W2Mo5N7 (space group P-6m2), -0.75% biaxial strain in the (0001) plane; SevenNet-0 (machine-learned potential); cell volume per atom: 10.2 Å^3/atom
Hf3NbO8 (space group Amm2), +2.25% biaxial strain in the (001) plane; WC; cell volume per atom: 11.2 Å^3/atom
orthorhombic ordered Sn0.5Ge0.5C7 (space group Amm2); DFT-PBE; cell volume per atom: 7.5 Å^3/atom
cubic Ba2BiTaO6 (space group Fm-3m), +3% uniaxial strain along [111]; AM05; cell volume per atom: 16.0 Å^3/atom
rhombohedral ordered InP0.8As0.2 (space group R3m); DFT (LDA); cell volume per atom: 25.3 Å^3/atom
orthorhombic ScTaB2 (space group Pmn21), uniaxial strain ∥ [010]: +0.75%; DFT-PBEsol; cell volume per atom: 11.9 Å^3/atom
monoclinic BaCaZr2O6 (space group Pm); DFT (LDA); cell volume per atom: 14.1 Å^3/atom
monoclinic TeMoO6 (space group Pm); rVV10; cell volume per atom: 12.5 Å^3/atom
SnSiO4 (space group P21), -0.5% biaxial strain in the (010) plane; SevenNet-l3i5+D3(BJ) (machine-learned potential); cell volume per atom: 14.2 Å^3/atom
D022 TaAl3; DFT-PBEsol; cell volume per atom: 15.6 Å^3/atom [observed: volume = 15.75 Å³/atom (293 K, diffraction)]
rhombohedral ordered In0.5Al1.5O3 (space group R3), (10-10) biaxial strain, ε = -0.75%; PET-MAD-S 1.6+D3(BJ) (machine-learned potential); cell volume per atom: 9.3 Å^3/atom
orthorhombic Ba2Sn (space group Pnma), uniaxial strain ∥ [001]: +4.5%; DFT-PBE; cell volume per atom: 45.6 Å^3/atom
YAlO3 (space group R32), -2% biaxial strain in the (0001) plane; DFT-r2SCAN; cell volume per atom: 11.1 Å^3/atom [observed: unstrained YAlO3 (P63/mmc): volume = 12.34 Å³/atom (diffraction)]
tetragonal HfZrSi2O8 (space group I-4m2), (001) biaxial strain, ε = -0.8%; DFT-PBE; cell volume per atom: 11.0 Å^3/atom
CuSnF6 (space group R-3); SevenNet-l3i5 (machine-learned potential); cell volume per atom: 14.1 Å^3/atom [observed: volume = 13.12 Å³/atom (diffraction)]
rhombohedral K2CdSe2O6 (space group R-3m), (0001) biaxial strain, ε = -0.5%; DFT-PBE; cell volume per atom: 17.0 Å^3/atom [observed: unstrained K2CdSe2O6 (R-3m): volume = 16.14 Å³/atom (298 K, diffraction)]